PdSrSb (I41md) / r2SCAN+rVV10 / number of 4d electrons per palladium atom in filled states 9.5 / occupied Pd 4d band centre relative to EF -2.87 eV / number of 5s electrons per antimony atom in filled states 1.7 / occupied Sb 5s band centre relative to EF -9.41 eV / number of 5p electrons per antimony atom in filled states 4.1 / occupied Sb 5p band centre relative to EF -2.43 eV
Ag4ScY5 (P4/mmm) / DFT (r2SCAN) / relative change in magnetic moment per unit volumetric strain, (dM/M)/(dV/V) -0.04 / bulk modulus 64.0 GPa
C8H15NO2 (P-1) / r2SCAN+rVV10 / G 8.8 GPa / elastic modulus (E) 22.6 GPa / negative ratio of transverse to axial strain 0.28 / theoretical density 1.38 g/cm³ / bulk modulus 16.2 GPa / elastic anisotropy index Aᵁ 1.1
CrMg2SrN4 (Pmn21) / DFT (r2SCAN) / energy separation between the two highest valence bands 0.04 eV
C16H12CdN6S4 (P21/c) / hybrid DFT (HSE06) / theoretical direct band gap 2.10 eV / theoretical band gap with SOC 2.10 eV
Ga3InPt4Y2 (P-4m2) / DFT (r2SCAN) / D(EF) with spin-orbit interaction 0.47 per eV per atom
FeGa(BO3)2 (R-3) / r2SCAN+U / mean local plus induced spin moment per Fe atom 5 μB
C16H12CdN10S2 (P-1) / r2SCAN+rVV10 / E_above_hull 259 meV/atom / atomisation energy per atom 4.99 eV atom⁻¹ / theoretical density 1.85 g/cm³
BaB5O7F3 (Cmc21) / r2SCAN shifted to the HSE06 gap / static index of refraction (electronic only) 1.52 / clamped-ion dielectric permittivity ε(∞) 2.30 / real refractive index (589 nm) 1.53 / zero-frequency electronic birefringence Δn(0) 0.062 / birefringence at 589 nm 0.064 / Abbe value 96
GaIrCu2 (P4/mmm) / DFT (r2SCAN) / real permittivity ε′ at 633 nm -7.3 / optical dielectric constant (imaginary part, 633 nm) 18
LaAu2Ge2 (P4/nmm) / DFT (r2SCAN) / imaginary part of the interband dielectric function at 0.5 eV 68 / imaginary part of the interband dielectric function at 0.75 eV 42 / imaginary part of the interband dielectric function at 1 eV 32 / imaginary part of the interband dielectric function at 1.25 eV 20 / imaginary part of the interband dielectric function at 1.5 eV 17 / imaginary part of the interband dielectric function at 2 eV 22
Ga2MgTeSe3 (P1) / r2SCAN+rVV10 / DOS effective mass md* of the conduction band 0.22 m_0 / conduction-band effective DOS at 300 K 2.5e+18 per cm³ / energy difference between the first and second conduction bands 0.62 eV / mh 0.79 m_0 / density of states effective mass of holes 1.8 m_0 / 300 K effective density of valence-band states NV 6.1e+19 per cm³
zabuyelite (Li2CO3) (C2/c) / hybrid DFT (HSE06) / theoretical direct band gap 7.34 eV / theoretical band gap with SOC 7.20 eV [experiment: optical gap = 7.5 eV (roughly, between 7.1 and 7.6 eV by the onset's assumed shape, at 295 K, by reflection electron energy loss spectroscopy)]
RhRuMnNb (F-43m) / DFT (r2SCAN) / volume-specific absorption cross-section σ_abs/V of a small sphere in H₂O (400–700 nm) 7.2 μm²/μm³ / volume-specific absorption cross-section σ_abs/V of a small sphere in H₂O (700–1350 nm) 3.5 μm²/μm³
Ca2Pd3Sn2 (R3m) / DFT (r2SCAN) / ΔHf -0.72 eV atom⁻¹
CeRu3B2 (P6/mmm) / DFT (r2SCAN) / volume-specific absorption cross-section σ_abs/V of a small sphere in H₂O (400–700 nm) 12 μm²/μm³ / volume-specific absorption cross-section σ_abs/V of a small sphere in H₂O (700–1350 nm) 4.4 μm²/μm³
SnCo2 (Pnma) / DFT (r2SCAN) / cell volume per atom 13.8 Å3/atom [experiment: SnCo2 (P63/mmc): volume = 12.62 Å³/atom (diffraction)]
GaTi4C3 MAX phase / DFT (r2SCAN) / intensity reflection coefficient at 450 nm 46 % / intensity reflection coefficient at 550 nm 51 % / intensity reflection coefficient at 633 nm 53 % / intensity reflection coefficient at 650 nm 54 %
Pd6ZnIn (P4/mmm) / DFT (r2SCAN) / ΔHf -0.38 eV atom⁻¹
AsAtO5 (Cc) / DFT (r2SCAN) / cell volume per atom 15.5 Å3/atom
La5Ni2As (I4/mcm) / DFT (r2SCAN) / resistivity × MFP, worst axis 37.6 ×10⁻¹⁶ Ω m²
Ni2VB4 (Immm) / DFT (r2SCAN) / ΔHf -0.48 eV atom⁻¹
Pd6Sr2BAs (R-3m) / DFT (r2SCAN) / plasma energy 2.92 eV / root-mean-square Fermi velocity 3.52 ×10⁵ m/s / λ × ρ0 22.5 ×10⁻¹⁶ Ω m² / lowest Drude plasma frequency 2.54 eV / largest principal value of ωp 3.57 eV / ρλ product along the best axis 15.9 ×10⁻¹⁶ Ω m²
CaYAuTe3 (Cmcm) / r2SCAN+rVV10 / a-axis hole mass mh,a 0.27 m_0 / hole effective mass along [001] 0.57 m_0 / hole effective mass along the b axis 1.9 m_0
Ba2H3Br (P-3m1) / DFT (r2SCAN) / G 18.1 GPa / elastic modulus (E) 45.7 GPa / negative ratio of transverse to axial strain 0.26 / theoretical density 4.53 g/cm³ / bulk modulus 31.5 GPa / elastic anisotropy index Aᵁ 1.1
CrIn2CsCl6 (Pmn21) / r2SCAN+U+rVV10 / normalized first moment of the occupied Cr 3d projected density of states about the VBM -3.47 eV / number of 3p electrons per chlorine atom in filled states 5.5 / normalized first moment of the occupied Cl 3p projected density of states about the VBM -3.36 eV
NbIr7 (Fm-3m) / DFT (r2SCAN) / average atomic basin volume of niobium from Bader analysis 10.9 Å³ / average atomic basin volume of iridium from Bader analysis 15.0 Å³
Sr2Pd2Sn3 (C2/m) / DFT (r2SCAN) / ΔHf -0.67 eV atom⁻¹
NpPbLiCl6 (P-31c) / r2SCAN+U / number of 3p electrons per chlorine atom in filled states 5.5 / normalized first moment of the occupied Cl 3p projected density of states about the VBM -3.22 eV
ScZrIr2 (P4/mmm) / DFT (r2SCAN) / cell volume per atom 17.2 Å3/atom
Mg7SCl12 (R-3) / hybrid DFT (HSE06) / theoretical bandgap 6.14 eV
Ir3Rh3Zr2 (Pmmm) / DFT (r2SCAN) / principal EFG component Vzz at the Zr site -1.27 ×10²¹ V/m² / Zr quadrupolar asymmetry parameter ηQ 0.95 / size of the Zr NMR quadrupolar coupling CQ 5.39 MHz / highest-frequency Zr NQR line 1.44 MHz